We ran r2SCAN on LaEuScZrO6 (P21) and found that its theoretical energy band gap is 0.56 eV.
We ran PBE on CsLa2CuSe4 (Cmcm) and found that its formation enthalpy is -1.59 eV/atom.
When FeSc2O4(OH) (Cc) is calculated with r2SCAN, the theoretical energy band gap is 2.11 eV.
We ran r2SCAN on MgAuAl (Pnma) and found that its shear modulus is 29.7 GPa and its E-modulus is 81 GPa.
When CuZn2InSe4 (I-42m) is calculated with HSE06, the theoretical E_g (direct) is 1.44 eV.
When titanium tribromide (P-1) is calculated with r2SCAN+U+rVV10, the theoretical energy band gap is 1.55 eV.
We ran r2SCAN on BaLu2ZnO5 (I4/mcm) and found that its theoretical energy band gap is 3.99 eV.
We ran r2SCAN on Ho2MgO4 (Fd-3m) and found that its calculated density is 7.05 g cm⁻³ and its E_compound − E_competing phases is 181 meV per atom.
When C2H7As (P-1) is calculated with r2SCAN+D4, the total magnetic moment per atom is 0.00 μ_B/atom.
When Eu(OH)2·H2O (Pmc21) is calculated with r2SCAN+U, with Eu²⁺ and U = 5 eV, the lowest empty 4f level in r2SCAN+U is 13.6 eV and the r2SCAN+U energy of the highest occupied 4f state is 3.0 eV.
When AgCuO2 (Pmmm) is calculated with PBE, the atomic volume is 13.2 Å³/atom. As measured, AgCuO2 (R-3m) has a volume of 12.39 Å³/atom (diffraction).
When Ca5As3 (I4/mcm) is calculated with PBE, the highest magnetic moment on any atom is 0.05 μ_B, the J_s is 0.05 T, the magnitude of the spin polarisation of the Fermi-level density of states is 36 % and the lowest energy among non-FM spin configurations, referenced to FM is 18 meV per magnetic atom.
When Na2Pt (P6/mmm) is calculated with PBE, the calculated density is 6.89 g cm⁻³, the energy of cohesion is 2.70 eV/atom and the density of states at the Fermi level is 0.26 per eV per atom.
We ran PBE on rock-salt thulium nitride (remark: 4f moments left out) and found that its total magnetic moment per atom is 0.00 μ_B/atom.
When BaIr2GeAs (I4mm) is calculated with r2SCAN, the formation enthalpy is -0.74 eV/atom.
We ran HSE06 on Mg2BN2Br (C2/m) and found that its theoretical E_g (direct) is 4.67 eV.
We ran r2SCAN+rVV10 on K2NiCl6 (P63mc) and found that its atomic volume is 23.5 Å³/atom.
We ran r2SCAN on Ba2LuPaO6 (R-3) and found that its calculated density is 7.88 g cm⁻³ and its energy of cohesion is 6.83 eV/atom.
When Ce2Ti2Ge2N (I4/mmm) is calculated with PBE, the total magnetic moment per atom is 0.00 μ_B/atom.
When Cs3LaF6 (Fm-3m) is calculated with PBE, the calculated density is 3.89 g cm⁻³, the E_compound − E_competing phases is 20 meV per atom and the energy of cohesion is 4.57 eV/atom.
When LiLu3O5 (P-1) is calculated with r2SCAN, the atomic volume is 12.9 Å³/atom.
When tetragonal indium monotelluride (I4/mcm) is calculated with r2SCAN, the formation enthalpy is -0.39 eV/atom. In experiments on it, the formation enthalpy is -17.2 kcal/mol (298 K).
We ran r2SCAN+rVV10 on α-sodium hydroxide and found that its formation enthalpy is -1.46 eV/atom. As measured, it has a formation enthalpy of -425.61 kJ/mol, or -1.4704 eV/atom (298.15 K).
When Ba2YBiO6 (C2/m) is calculated with r2SCANh, the atomic volume is 15.7 Å³/atom. Experiment gives Ba2YBiO6 (Fm-3m) a volume of 15.73 Å³/atom (diffraction).